Computed values

LiAg [P4/nmm], (4+4) SL; DFT-r2SCAN; near-Fermi-level density of states (DOS, window half-width ≈ 0.4 eV) 0.328 states/eV per atom
zinc-blende ZnSe [F-43m], -2% (001) biaxial strain; MACE-MPA-0 (machine-learned potential); atomic volume 23.4 Å^3/atom [experiment: unstrained ZnSe (F-43m): volume 22.55 Å³/atom (diffraction)]
zircon-type lutetium orthophosphate [I4_1/amd]; DFT-PBEsol; bulk modulus 157 GPa [experiment: bulk modulus 184 GPa (powder, high-pressure X-ray diffraction)]
B3 aluminum arsenide, uniaxial [110] strain of -3%; AM05; calculated minimum direct band gap 1.828 eV [experiment: unstrained AlAs (F-43m): smallest direct gap 3.02 eV (298 K, at zone centre)]